## GeSi2 (space group I-4m2), +1.2% uniaxial strain along [001]
DFT-LDA results
mean atomic volume: 20.6 Å³/atom

## Cd2Na2SnTe4 (space group C2/m, monoclinic)
DFT-LDA results
enthalpy of formation: -0.47 eV per atom

## As2GeMg (space group I-42d, tetragonal)
DFT-LDA results
enthalpy of formation: -0.25 eV per atom

## anatase TiO2 (space group I41/amd), -0.8% uniaxial strain along [001]
r²SCAN results
length of lattice vector a: 3.787 Å
cell parameter along the c axis: 9.507 Å
density: 3.891 g/cm^3
mean NN distance: 1.934 Å
shortest O–neighbor distance in the first coordination shell: 1.934 Å
longest O bond length in the first coordination shell: 1.980 Å
measured: unstrained TiO2 (I41/amd): a = 3.785, c = 9.494 Å (powder XRD); unstrained TiO2 (anatase, I41/amd): density 3.79 g/cm³ (single crystal)

## AgAl4Mg (space group C2/m, monoclinic), +2.4% biaxial strain in the (001) plane
GGA-PBEsol results
calculated VBM–CBM gap: 0.00 eV

## Y2Ag3AuIn2 (space group P-4m2)
TM results
mean atomic volume: 20.5 Å³/atom

## CdPb2HgS3Se (space group Pm)
HSE results
lowest optical phonon frequency at Γ (imaginary shown as negative): 19.05 1/cm

## CuInTe2 (space group I-42d, tetragonal), -1% uniaxial strain along [100]
HISS results
calculated lowest direct band-gap energy E_dir: 1.454 eV
strain energy Es: 0.373 meV per atom
stress along the uniaxial loading direction (positive for tension): -0.391 GPa
measured: unstrained CuInTe2 (I-42d): band gap 0.95 eV

## TaAu (space group Pmma)
r²SCAN results
density of electronic states g(E) within roughly 0.2 eV on either side of the Fermi level: 0.688 states/eV per atom
mean Fermi velocity ⟨vF⟩: 4.962 10⁵ m/s
Drude ħω_p (rms average over x, y and z): 5.579 eV
orientation-averaged ρλ product: 9.017 10⁻¹⁶ Ω m²

## HgIn4Sb4S (space group R3m), +2% uniaxial strain along [1-100], other dimensions held
GGA-PBEsol results
mean NN distance: 2.737 Å
shortest In–neighbor distance in the first coordination shell: 2.493 Å
longest In bond length in the first coordination shell: 2.835 Å

## Ni5Ti (space group Cmmm, orthorhombic), -2% uniaxial strain along [001]
SOGGA results
calculated VBM–CBM gap: 0.00 eV

## BIn2P3 (space group I-4m2, tetragonal), -3.6% biaxial strain in the (001) plane
GGA-PBEsol results
remark: without LO-TO splitting
maximum zone-center phonon frequency (no LO-TO splitting): 628 1/cm

## CaCsF4Rb (space group I4mm, tetragonal)
r²SCAN results
static dielectric constant: 10.7

## HKSZn (space group R-3m, rhombohedral)
r2SCAN+D3(BJ)-ATM+SOC results
enthalpy of formation: -0.84 eV per atom

## c-N4Zr3, +1% biaxial strain in the (110) plane, other dimensions held
r2SCAN+D3(BJ) results
strain energy Es: 3.236 meV per atom
mean in-plane normal stress in the tension-positive convention: 4.521 GPa

## Sc3Ga2Al2N7 (space group R-3m)
PET-OMat-S (machine-learned potential) results
VRH shear modulus G: 141.5 GPa
E_VRH: 347.0 GPa
c11: 425.8 GPa
c12: 123.8 GPa
c13: 83.31 GPa
c33: 469.5 GPa